First-principles data

BiAsSeTe2 (R3m, rhombohedral) by DFT-HSE06 (remark: doubtful: the step to a band edge, which was taken from another method's bands, may not hold here) -> calculated energy gap 0.15 eV
wurtzite InP (P63mc), at 1.5 GPa by DFT-PBEsol (remark: without LO-TO splitting) -> highest phonon wavenumber at q = 0 (without LO–TO splitting) 338 cm^-1 [expt.: InP (F-43m): highest zone-centre phonon = 304 cm⁻¹ (at room temperature, by Raman scattering, on a single crystal)]
InGaP2 (P3m1), -1.6% biaxial strain in the (0001) plane by DFT-PBEsol -> volume 22.1 Å3/atom
TaNb3Se8 (Cmmm) by MACE-MPA-0 (machine-learned potential) (remark: without LO-TO splitting) -> highest phonon wavenumber at q = 0 (without LO–TO splitting) 226 cm^-1
Al3As2Sb (I-4m2, tetragonal), uniaxial strain ε = -1.5% along [001] by DFT-r2SCAN -> m_h* (harmonic average over directions) 0.243 m₀, E_strained − E_unstrained 1.232 meV/atom, longitudinal stress in uniaxial tension (+) or compression (−) -1.037 GPa
MgZnHg6SeSTe6 (R3m), -0.75% biaxial strain in the (0001) plane by DFT-PBEsol -> volume 31.2 Å3/atom
Zr3N2O3 (Cmc2_1, orthorhombic), +1% equibiaxial strain in (100) by MACE-MPA-0 (machine-learned potential) -> E_strained − E_unstrained 2.024 meV/atom, ⟨σ_∥⟩ (tension positive) 2.166 GPa
Pb2GaNbO6 (P4/mmm, tetragonal), +1% equibiaxial strain in (100) by revPBE -> calculated direct gap E_g,dir 1.318 eV
MgPbCl2Br2 (Cm, monoclinic) by GLLB-SC -> m_h* (harmonic average over directions) 1.132 m₀
Sn2PbSi (Pmm2, orthorhombic) by LDA (VWN) (remark: doubtful) -> density of states within about 0.2 eV of the Fermi energy 0.148 states/eV per atom
Ga2AsSb (P3m1) by DFT-PBEsol (remark: without LO-TO splitting) -> highest phonon wavenumber at q = 0 (without LO–TO splitting) 250 cm^-1
YVSe4 (P-6m2, hexagonal) by PBE+D3(BJ) -> formation enthalpy -0.80 eV/atom